At the evGW@r2SCAN level, C10H12N2 (Cc) (at 0.5 GPa) shows a calculated minimum vertical band gap of 5.656 eV.
According to mBEEF, K2CdTiO4 (I-4) (+3.38% [001]/[110] shear strain) has a calculated minimum vertical band gap of 4.134 eV.
According to evGW0@PBEsol, KAlTe2 (P42/m) (-3% biaxial strain in the (001) plane) has a calculated minimum vertical band gap of 3.865 eV.
According to HSE, ordered Ba0.5Ca1.5ZnNAs (Pm) has a calculated minimum vertical band gap of 1.601 eV and a median photon energy hν for optical transitions of 4.855 eV.
At the r²SCAN level, wurtz-stannite Ag2CdGeS4 shows a calculated minimum vertical band gap of 1.055 eV. As measured, Ag2CdGeS4 (orthorhombic, Pna2_1, Pna21) has a band gap of 2.32 eV.
According to DD-r2SCANH, ordered Cs0.5Rb0.5MgBi (P4mm) has a calculated minimum vertical band gap of 1.365 eV.
According to AK13, C28H24N2O4S4 (P-1) has a calculated minimum vertical band gap of 1.567 eV.
At the HLE17 level, Cs2Hg2Se3 (C2/m) shows a calculated minimum vertical band gap of 0.851 eV.
According to r2SCAN0, Na2BeGeP2 (P3m1) has a calculated minimum vertical band gap of 3.301 eV and a median photon energy hν for optical transitions of 5.597 eV.
According to WC, chalcopyrite copper aluminum sulfide (I-42d) (ε_biax = +1% in the (110) plane) has a calculated minimum vertical band gap of 1.651 eV. Experimentally, unstrained CuAlS2 (I-42d) has a band gap of 3.4 eV.
At the HSE06@PBE level, MgZn2O3 (I-4m2) shows a calculated minimum vertical band gap of 3.237 eV. Experimentally, MgZn2O3 (alloy, P63mc) has a band gap of 3.99 eV (film, optical transmission).
According to revPBE0, Cs2PbZn2S4 (C2/m) has a calculated minimum vertical band gap of 3.360 eV and a median photon energy hν for optical transitions of 7.061 eV.
According to HSE06+D3(BJ), C6H14O5 (C2) (at 1.5 GPa) has a calculated minimum vertical band gap of 7.878 eV and a direction-averaged hole mass mh (harmonic mean) of 2.036 m₀.
At the r2SCAN+D3(BJ) level, TiPt3S8 (P-3m1) shows a calculated minimum vertical band gap of 0.379 eV.
At the HSE level, Pb4SnSe2Te3 (R-3m) (ε_biax = +0.75% in the (0001) plane) shows a calculated minimum vertical band gap of 0.780 eV, an E_strained − E_unstrained of 0.772 meV atom⁻¹ and a mean in-plane stress (negative in compression) of 0.516 GPa.
At the SCAN0 level, Rb3Na3Cd6AsP5 (P31m) shows a calculated minimum vertical band gap of 1.681 eV.
At the r2SCANh level, Pb4CdS2Se3 (R3m) shows a calculated minimum vertical band gap of 1.087 eV.
According to r2SCAN+D3(BJ), C6H4Br2O2S (Pc) (ε_biax = +2% in the (001) plane) has a calculated minimum vertical band gap of 3.377 eV.
At the PBEsol+D3(BJ) level, C4H6AuF6N2P (Pa-3) shows a calculated minimum vertical band gap of 4.575 eV.
According to HSE06+D3, C3H7PO2 (P-1) has a calculated minimum vertical band gap of 5.739 eV and a direction-averaged hole mass mh (harmonic mean) of 2.677 m₀.
At the GGA-PBEsol level, ScHfTaO6 (P-31c) (-0.75% biaxial strain in the (0001) plane) shows a calculated minimum vertical band gap of 3.719 eV.
At the HISS level, LiAgIn2Se4 (I-4) shows a calculated minimum vertical band gap of 2.258 eV, a direction-averaged hole mass mh (harmonic mean) of 0.551 m₀, a modulus of rigidity (Hill average) of 16.12 GPa, a VRH Young's modulus of 42.91 GPa, a C11 of 54.30 GPa and a C12 of 34.03 GPa.
At the B3PW91 level, TiSnZrS6 (P-31c) shows a calculated minimum vertical band gap of 1.931 eV.
At the r²SCAN level, In3Ga3P2Sb3As (P1) shows a calculated minimum vertical band gap of 0.147 eV.
At the HSE level, Al4B3P7 (Imm2) shows a calculated minimum vertical band gap of 1.661 eV.
According to sX-LDA, Cd3Be5S4Se4 (P3m1) has a calculated minimum vertical band gap of 1.363 eV.
At the BLYP level, In6S7 (hexaindium heptasulfide) (P21/m) (ε_biax = +1.5% in the (001) plane) shows a calculated minimum vertical band gap of 0.462 eV. As measured, unstrained In6S7 (P21/m) has a band gap of 0.75 eV (intrinsic dark conductivity).
According to EV93, C4H9NO4Se (Pc) (at 1 GPa) has a calculated minimum vertical band gap of 4.098 eV.
At the GGA-PBEsol level, CuAg5As2S8 (C2) (remark: doubtful: the gap is so narrow that the bands may be crossed or inverted) shows a calculated minimum vertical band gap of 0.109 eV.
At the HISS+SOC level, C4H5IN2O (P-1) (ε_biax = -3% in the (010) plane) shows a calculated minimum vertical band gap of 5.388 eV.
At the PBE0-1/3 level, Cd4SSe2Te (P-4m2) (-0.5% uniaxial strain along [001]) shows a calculated minimum vertical band gap of 2.611 eV.
According to HSE12, Al4BP5 (R3m) has a calculated minimum vertical band gap of 2.175 eV and a direction-averaged hole mass mh (harmonic mean) of 0.355 m₀.